At the HSE06@PBE level, LaBiAl2O6 (#121) shows a theoretical E_g of 4.01 eV.
According to GGA-PBE, Li4AuInSn2 (R-3m) has a formation energy of -0.38 eV per atom.
According to GGA-PBE, ZrTaSi2 (Pmmm) (at 4 GPa) has a longest Ta–X distance (X = first-shell neighbor) of 2.652 Å and a ΔV/V of -2.679 %.
At the GGA-PBEsol level, MgZr2O5 (#63) shows a formation energy of -3.33 eV per atom.
At the GGA-PBEsol level, Pb2HfZrO6 (P4/mmm) (remark: doubtful) shows a hole effective mass (harmonic mean over directions) of 1.614 m_0.
At the PBE+D3(BJ) level, MoSTe (#164) ((0001) biaxial strain, ε = +3%) shows an atomic volume of 21.5 Å^3/atom.
At the SevenNet-0 (machine-learned potential) level, In2AlGaS6 (P-6m2) shows a formation energy of -0.62 eV per atom.
According to DFT-LDA, ordered ZnGa0.5Al1.5O4 (#8) has a formation energy of -2.66 eV per atom.
At the HSE06@PBE level, ordered Ba0.5Sr0.5ZrO3 (#225) ((111) biaxial strain, ε = +0.8%) shows a theoretical E_g of 5.03 eV.
At the GGA-PBE level, NbMoN2 (P-6m2) shows a N(E) within ~0.2 eV of E_F of 0.458 states/eV per atom and a ⟨v_F⟩ of 4.786 10⁵ m/s.
According to GGA-PBE, VO2 (#152) has a formation energy of -2.36 eV per atom. As measured, V2O4 (P21/c) has a formation enthalpy of -342 kcal/mol (298 K).
According to GW (G₀W₀@PBE), wurtzite GaAs (P63mc) (-1.5% biaxial strain in the (0001) plane) has a theoretical smallest valence-to-conduction band gap at the same k-point of 1.258 eV. When unstrained GaAs (F-43m) is measured, the band gap is 1.35 eV (direct).
According to GGA-PBEsol, LiMg6MnO8 (#123) ((100) biaxial strain, ε = +1%) has an atomic volume of 9.4 Å^3/atom.
According to GGA-PBE, cubic BaTiO3 (Pm-3m) (+2.4% biaxial strain in the (001) plane) has a CBM effective mass of 0.64 m_0. In the lab, unstrained BaTiO3 (phase not stated) shows an electron mass of 10 m_e (smallest effective mass, slightly oxygen-deficient).
At the DFT-LDA level, Al3As2Sb (#119) ((001) biaxial strain, ε = -1%) shows a strain energy per atom of 1.613 meV atom⁻¹ and a direction-averaged in-plane stress σ_ip (positive for tension) of -1.078 GPa.
At the GGA-PBE level, WC-type NbN (at p = 12 GPa) shows an atomic volume of 10.7 Å^3/atom. When NbN (P-6m2) at ambient pressure is measured, the volume is 10.44 Å³/atom (diffraction).